Computed values

GaAlO3 in P21/m by MACE-MPA-0 (machine-learned potential) => volume 11.1 Å³/atom
rock-salt cadmium sulfide, [001] axis strained uniaxially by +1.5% by PBEsol => volume 19.8 Å³/atom [observed: unstrained CdS (F-43m): volume 24.81 Å³/atom (diffraction)]
Pt2KSe3 in R-3m, no. 166 by Hartree-Fock (remark: doubtful: it relaxed to a cell whose proportions differ from the given one's by over 8%) => volume 28.2 Å³/atom
PdNbTi2 in Fm-3m, no. 225 by optB86b-vdW => volume 15.9 Å³/atom